AsMnRb in #129
functional: PBEsol+SOC
remark: doubtful: this method may have relaxed the cell to another structure than the given one
highest spin moment of any atom: 3.341 Bohr magnetons
largest absolute orbital contribution to an atom's magnetic moment: 0.021 Bohr magnetons
experiment: ordered moment 4.05 μB (powder, for Mn, 10.6 K, neutron diffraction)

InO₈ScSe₂ in #164
functional: r2SCAN
effective mass of electrons: 0.64 m₀

AsBa₄NiO₈ in #65, in the unit cell of Ba₄NiSbO₈
functional: PBEsol
net spin moment: 0.1 μB per atom

FeMn₂Ni₄Pt in #47
functional: HISS
remark: not the ground state
net spin moment: 1.9 μB per atom

trirutile NiO₆Ta₂
functional: rSCAN
net spin moment: 0.2 μB per atom

CoO₂Pt in #166, uniaxially strained by -2% along [11̄00]
functional: r2SCAN
mean transverse normal strain: 0.547 %

Ge₃Si₂Y₂ in #12
functional: PET-OMat-S (machine-learned potential)
modulus of rigidity (Hill average): 35.61 GPa
Young's modulus E in the Hill approximation: 91.38 GPa
Poisson's ratio ν_H in the Hill approximation: 0.283
polycrystalline longitudinal sound velocity: 4.706 km s⁻¹
v_t (polycrystal): 2.589 km s⁻¹
Debye characteristic temperature from elastic data: 315.6 K

MgTe in F-43m, at 4.5 GPa
functional: BLYP
effective mass of electrons: 0.18 m₀

CoTi₂ in #140
functional: r2SCAN
remark: doubtful: the cell is unstable against strain in DFT
stiffness matrix element C11: 180.3 GPa
stiffness matrix element C12: 197.6 GPa
stiffness matrix element C13: 82.64 GPa
stiffness matrix element C33: 271.3 GPa
stiffness matrix element C44: 34.88 GPa

C₄H₆N₄O₃Se₂ in #2, -0.8% isotropic strain within the (100) plane
functional: rVV10
theoretical bandgap: 3.0 eV

CoO₃Zr in #148
functional: rigid-ion Morse (force field)
stiffness matrix element C44: 40.77 GPa
Poisson's ratio ν_H in the Hill approximation: 0.331
polycrystalline longitudinal sound velocity: 6.273 km s⁻¹
v_t (polycrystal): 3.155 km s⁻¹
Debye characteristic temperature from elastic data: 460.1 K

MgPbSe₂ in #123
functional: PET-OMat-S (machine-learned potential)
bulk modulus K: 54 GPa